[r2SCAN+rVV10] CaPtO3 (space group Cmcm): cell parameter a = 3.133 Å, lattice parameter b = 9.839 Å, lattice parameter c = 7.330 Å [measured: a = 3.126, b = 9.92, c = 7.351 Å (on the paper's own axes)]
[DFT-r2SCAN] rutile-type MnF2: bulk modulus K = 96 GPa [measured: bulk modulus 88.3 GPa (single crystal, Voigt-Reuss-Hill average of measured single-crystal constants)]
[HSEsol] orthoferrite FeSmO3 (space group Pnma): cell parameter a = 5.571 Å, lattice parameter b = 7.623 Å, lattice parameter c = 5.328 Å [measured: a = 5.591, b = 7.711, c = 5.402 Å (295 K, powder XRD, on the paper's own axes)]
[DFT-HSE06] AlLa (space group Cmcm): formation energy per atom = -0.51 eV/atom
[DFT (LDA)] CsErZnSe3 (space group Cmcm): cell parameter a = 4.015 Å, lattice parameter b = 15.452 Å, lattice parameter c = 10.579 Å [measured: a = 4.117, b = 15.816, c = 10.857 Å (153 K, diffraction, on the paper's own axes)]
[LAK] Pb2VO8Se2Cl (space group P21): formation energy per atom = -1.56 eV/atom
[LAK] beta-PbO2 (space group P42/mnm): volume = 14.6 Å3/atom [measured: volume 13.88 Å³/atom (diffraction)]
[an optimally tuned hybrid with spin-orbit coupling] ThOS (space group P4/nmm), structure relaxed at the r²SCAN level: calculated bandgap energy = 2.29 eV [measured: band gap 2.22 eV (single crystal, single-crystal optical absorption)]
[PBE+D3] cubic perovskite MnKF3 (space group Pm-3m) (remark: in its own antiferromagnetic order): magnetic moment = 0.00 μB/atom
[DFT-HSE06] LiSrBO3 (space group P21/c): calculated bandgap energy = 6.17 eV [measured: LiSrBO3 (P21/c): optical gap 5.81 eV (powder, sol-gel phosphor host, Gd-doped samples studied, diffuse reflectance)]
[PBE0] spinel Cr2ZnO4 (remark: without LO-TO splitting): ω_max(Γ) = 701 cm^-1 [measured: highest zone-centre phonon 688 cm⁻¹ (cubic spinel, single crystal, 300 K, Raman scattering)]
[DD-r2SCANH with spin-orbit coupling] demicheleite-(Cl) (BiSCl), cell and ions relaxed in r2SCAN+rVV10: calculated minimum direct band gap = 2.30 eV [measured: band gap 1.89 eV (experimental value quoted from Springer Materials)]